ordered AlP0.25As0.75 in #6 by PET-OMAD-S (machine-learned potential) → ΔHf -0.46 eV per atom
ordered Ta0.5Nb0.5As in #166 by WC (remark: doubtful: it includes the strain energy of another functional's geometry) → ΔHf -0.12 eV per atom
ordered Ga0.5Al0.5Sb in #115 by MACE-MPA-0 (machine-learned potential) → ΔHf -0.17 eV per atom
Al3P2As in #156 by r²SCAN+D3(BJ)-ATM → ΔHf -0.68 eV per atom
anatase HfO2 in #141 by revPBE (remark: doubtful: it includes the strain energy of another functional's geometry) → ΔHf -3.36 eV per atom [lab value: HfO2 (phase not stated): formation enthalpy = -271.5 kcal/mol, or -3.924 eV/atom (298 K)]
AgGaAl in R-3m by DFT-PBEsol → ΔHf -0.02 eV per atom
La3Mg in Pm-3m by DFT-r2SCAN (remark: doubtful: it includes the strain energy of another functional's geometry) → ΔHf -0.03 eV per atom
W2STe3 in P-3m1 by rev-vdW-DF2 → ΔHf -0.22 eV per atom
ScNbO4 in #115 by SCAN (remark: doubtful: it includes the strain energy of another functional's geometry) → ΔHf -3.20 eV per atom
BiGaS3 in #11 by PET-OMat-S (machine-learned potential) → ΔHf -0.48 eV per atom
MgBeS4 in #14 by PET-OMAD-S (machine-learned potential) → ΔHf -0.74 eV per atom
NbCrPb in #189 by r²SCAN+rVV10 (remark: doubtful: it includes the strain energy of another functional's geometry) → ΔHf 0.44 eV per atom
Fe6SnGe2Si3 in #156 by PET-OMat-S (machine-learned potential) → ΔHf -0.19 eV per atom
SnTaS4 in P3m1 by r²SCAN+D3(BJ) → ΔHf -0.87 eV per atom
La7Ni4B9 in #12 by DFT-PBE → ΔHf -0.09 eV per atom
HfSiC2 in Cm by PW91 (remark: doubtful: it includes the strain energy of another functional's geometry) → ΔHf -0.26 eV per atom
ZnCuSi in #189 by DFT-r2SCAN (remark: doubtful: it includes the strain energy of another functional's geometry) → ΔHf 0.21 eV per atom
ZnSiO3 in R32 by DFT-r2SCAN → ΔHf -2.29 eV per atom [lab value: ZnSiO3 (phase not stated): formation enthalpy = -306.95 kcal/mol (298 K)]
C15 ThRu2 by DFT (LDA) → ΔHf -0.27 eV per atom [lab value: formation enthalpy = -86.69 kJ/mol, or -0.2995 eV/atom (high-temperature direct synthesis calorimetry)]
ordered NiSi0.25Ge0.75 in #8 by DFT-PBE → ΔHf -0.27 eV per atom
B2NSb in #187 by rev-vdW-DF2 → ΔHf 1.59 eV per atom
Ag3Cl2Br in #187 by DFT-PBE → ΔHf -0.40 eV per atom
MoPtTe4 in P2/m by rev-vdW-DF2 → ΔHf -0.12 eV per atom
Ba2TiSnO6 in #225 by SevenNet-l3i5 (machine-learned potential) → ΔHf -2.65 eV per atom